* BiLiO<sub>3</sub> (No. 167): mBJ electron effective mass 0.67 mₑ
* BiFeO3 (R3c), +1% biaxial strain in the (0001) plane: DFT (PBEsol) (remark: not the ground state) lattice parameter along the a axis 5.514 angstrom, c-axis lattice parameter 13.25 angstrom, ρ 8.934 g/cm³, avg. NN distance r<sub>NN</sub> 2.039 angstrom, shortest bond length from Bi to its first coordination sphere 2.373 angstrom, maximum first-shell bond length around bismuth 2.443 angstrom; vs experiment: unstrained BiFeO3 (R3c): density = 8.37 g/cm³; unstrained BiFeO3 (rhombohedrally distorted perovskite, R3c): a = 5.571, c = 13.858 Å (single crystal, hexagonal setting, single-crystal diffraction)
* Sr2InNbN4 (C2/m): DFT (PBE) mean atomic volume 14 A^3/atom
* α-B: CHGNet 0.3.0 (machine-learned potential) mean atomic volume 7 A^3/atom; vs experiment: volume = 7.32 Å³/atom (diffraction)